First-principles data

Cd3ZnSTe3 [R3m], +3% biaxial strain in the (11-20) plane, other dimensions held by hybrid DFT (HSE06) → computed bandgap energy 0.93 eV
Hf3TiCN3 [I4mm] by TPSS → computed bandgap energy 0.00 eV
Rb2K3AgO2Te [Pmm2], +3% biaxial strain in the (100) plane by hybrid DFT (HSE06) → computed bandgap energy 2.47 eV
Cu2TeI6 [R-3] by HSE06+D3(BJ) → computed bandgap energy 2.02 eV
ordered WSe1.5Te0.5 [Cm] by MN12-L → computed bandgap energy 1.01 eV
In2Ga2AlAs5 [Imm2] by hybrid DFT (HSE06) → computed bandgap energy 1.10 eV
LiCuIn2Te2Se2 [Fmm2] by PBE0-1/3 → computed bandgap energy 2.17 eV
Ca2BrF3 [Pn-3m] by hybrid DFT (HSE06) → computed bandgap energy 6.87 eV
AgCNSe [Pnnm] by DFT (PBEsol) → computed bandgap energy 1.77 eV
Cd5NiO6 [C2/m] by hybrid DFT (HSE06) → computed bandgap energy 1.13 eV
PbBi2TiO6 [R3], lattice fixed to that of PbBi2ZrO6 by hybrid DFT (HSE06) → computed bandgap energy 3.27 eV
ScPt [Cmcm] by hybrid DFT (HSE06) → computed bandgap energy 0.00 eV; vs measured: ScPt (CsCl type, Pm-3m): band gap = 0 eV (a metal, no gap)
rhombohedral Ca3SiO5 [R3m], -2.4% biaxial strain in the (10-10) plane by DD-RSH-CAM → computed bandgap energy 6.67 eV
K2NbBiO6 [Fm-3m] by hybrid DFT (HSE06) → computed bandgap energy 1.88 eV
Ag2SnS2Te [Cmc2_1] by r²SCANh → computed bandgap energy 1.17 eV
Ag3Pt5 [Amm2] by AM05 → computed bandgap energy 0.00 eV
Ni3In [P63/mmc] by hybrid DFT (HSE06) → computed bandgap energy 0.00 eV; vs measured: band gap = 0 eV (a metal, no gap)
Ta3Ru [P4/mmm] by hybrid DFT (HSE06) → computed bandgap energy 0.00 eV
delta-AuSn [P6_3/mmc] by vdW-DF → computed bandgap energy 0.00 eV; vs measured: band gap = 0 eV (B8_1, a metal, no gap)
ordered Hg0.5Zn0.5Se [Cm] by hybrid DFT (HSE06) → computed bandgap energy 0.92 eV
ordered In0.5Ga0.5S [R3m], -3% (0001) biaxial strain, out-of-plane dimension fixed by PBE0 → computed bandgap energy 3.06 eV
Co3Rh [Pm-3m], lattice fixed to that of Ir3Rh by DFT (r2SCAN) → computed bandgap energy 0.00 eV
Fe2GaB2 [P2/m] by TPSS → computed bandgap energy 0.00 eV
Ir2In2B [Immm] by hybrid DFT (HSE06) → computed bandgap energy 0.00 eV
V2H (divanadium hydride) [C222], lattice fixed to that of Ta2H by SOGGA → computed bandgap energy 0.00 eV; vs measured: unstrained VH0.5 (alloy): band gap = 0 eV (a metal, no gap)
HfZr2S4Se2 [P-3m1] by HSE06+SOC → computed bandgap energy 1.14 eV
WMoRu3Ag3 [Amm2] by r²SCAN+SOC → computed bandgap energy 0.00 eV
La2ZnGa [P4/mmm] by rSCAN → computed bandgap energy 0.00 eV
CaLaPdGa [F-43m] by hybrid DFT (HSE06) → computed bandgap energy 0.00 eV
InGa2N2Sb [P1] by hybrid DFT (HSE06) → computed bandgap energy 0.00 eV
Mg3Hf4Zr2 [P-1], at 2 gigapascals by HISS → computed bandgap energy 0.00 eV
Ag2Cu2TiSe4 [I-42m], on the lattice of Ag2Cu2TiS4 by PBE0 → computed bandgap energy 2.87 eV